First-principles data

Q: What does r2SCAN, from the Fermi surface give for Hg$_{2}$AuGaO$_{4}$ (P2/m, monoclinic)?
A: The mean free-carrier plasma frequency ω$_{pl}$ is 0.90 eV.

Q: What does DFT (r2SCAN) give for Au$_{3}$In (P6$_{3}$/mmc, hexagonal)?
A: The atomic volume is 18 Å3/atom.
In the lab, Au3In (Pmmn) shows a volume of 17.98 Å³/atom (diffraction).

Task: estimate the DFT (r2SCAN) result for BaNi$_{2}$Al$_{9}$ (P6/mmm, hexagonal).
Answer: bulk modulus B$_{0}$ 86 GPa

Task: estimate the r2SCAN+rVV10 result for RbZn$_{4}$As$_{3}$ (P6$_{3}$/mmc, hexagonal).
Answer: ΔH$_{f}$ -0.4 eV atom⁻¹

Task: estimate the DFT (r2SCAN) result for MnFe2Se4 (I-42m).
Answer: D$_{calc}$ 4.73 g/cm^3 and cohesive energy (E$_{coh}$) 3.73 eV atom⁻¹

Q: What does DFT (r2SCAN) give for NiPdH (P4/mmm, tetragonal)?
A: The ΔH$_{f}$ is 0.1 eV atom⁻¹.

Q: What does DFT (r2SCAN) give for PbCu2S2 (I4/mmm)?
A: The atomic volume is 18 Å3/atom.

Task: estimate the vdW-DF3-opt2 result for B$_{2}$Se$_{2}$S (Cmcm, orthorhombic).
Answer: D$_{calc}$ 3.55 g/cm^3 and energy relative to competing phases 159 meV per atom

Q: What does DFT (PBEsol) give for TiCo (Pm$\bar{3}$m, cubic)?
A: The ΔH$_{f}$ is -0.4 eV atom⁻¹.
As measured, TiCo (Pm-3m) has a formation enthalpy of -82.6 kJ/mol (298 K, direct synthesis calorimetry).

Task: estimate the r2SCAN+rVV10 result for CsNbI$_{3}$ (P6$_{3}$/mmc, hexagonal).
Answer: largest site-resolved magnetic moment 1.85 μ_B, magnetic polarization J 0.00 T and min(E$_{non}$-FM) − E$_{FM}$ -177 meV per magnetic atom

Q: What does DFT (r2SCAN) give for NaMn$_{2}$AlO$_{6}$ (R3, rhombohedral)?
A: The ΔH$_{f}$ is -2.3 eV atom⁻¹.

Q: What does hybrid DFT (HSE06) give for GeO$_{2}$ (germanium(IV) oxide) (P$\bar{3}$m1, trigonal)?
A: The calculated minimum vertical gap between the valence and conduction bands is 5.33 eV.
Experimentally, GeO2 (rutile, P42/mnm) has a band gap of 4.6 eV (single crystal, spectroscopic ellipsometry).

Q: What does DFT (r2SCAN) give for SrTiO$_{3}$ (strontium titanium trioxide) (R$\bar{3}$c, rhombohedral)?
A: The net spin moment is 0.0 μB/atom.

Q: What does DFT (PBE) give for hexagonal pentatitanium trisilicide?
A: The net spin moment is 0.0 μB/atom.

Task: estimate the DFT (r2SCAN) result for GdPtBi (F$\bar{4}$3m, cubic).
Answer: bulk modulus B$_{0}$ 95 GPa

Q: What does DFT (r2SCAN) give for Rb$_{4}$Au$_{3}$Sb$_{2}$ (P$\bar{3}$m1, trigonal)?
A: The atomic volume is 38 Å3/atom.